1. CuPd2AuSn2 [P-3m1, trigonal]: PBE volume 17.7 Å³ per atom
2. ordered SnS0.5Se0.5 [P4/mmm, tetragonal]: PBEsol volume 25.0 Å³ per atom
3. elpasolite cesium silver indium chloride, -2% uniaxial strain along [111]: mBJ (remark: doubtful) hole mass (harmonic mean over directions) 0.931 m_e
4. ordered Na2Si0.5Ge0.5O3 [Cm, monoclinic], at 3 GPa: PBE longest distance from Na to its first shell of neighbours 2.598 Å, change in volume -4.595 %
5. olivine lithium nickel phosphate: r2SCAN largest spin moment on one atom 1.720 μB; vs observed: ordered moment 2.2 μB (olivine, for Ni)
6. ordered Cd0.5Zn0.5O [P-4m2, tetragonal], -1.5% uniaxial strain along [100]: PBEsol energy relative to the unstrained cell 0.778 meV/atom, uniaxial stress, positive in tension -1.212 GPa
7. Cd2Si2S3Te3 [C2/m]: LDA lowest optical phonon at the zone centre (negative if imaginary) -147.1 cm⁻¹
8. NbSe2F [Amm2, orthorhombic]: AM05 computed band gap 0.00 eV
9. Na2H4NiSe2O10 [P-1], +1% biaxial strain in the (100) plane: PBE lattice constant a 5.561 Å, lattice constant b 6.068 Å, lattice constant c 7.399 Å, density 3.292 g/cm³, mean distance to the nearest neighbour 1.558 Å, shortest distance from Se to its first shell of neighbours 1.653 Å; vs observed: Na2H4NiSe2O10 (P-1): a = 5.912, b = 7.182, c = 5.511 Å (structure determination, on the paper's own axes)
10. ordered In0.5Ga0.5Se [R3m, rhombohedral], +3% biaxial strain in the (0001) plane: PET-OMat-S+D3(BJ) (machine-learned potential) (remark: without LO-TO splitting) highest zone-center phonon 248 cm⁻¹
11. wolframite-type nickel tungstate: r2SCAN (remark: doubtful) hole mass (harmonic mean over directions) 2.293 m_e
12. rhenium ditelluride (ReTe2) [P63/mmc, hexagonal]: rev-vdW-DF2 formation energy 0.21 eV per atom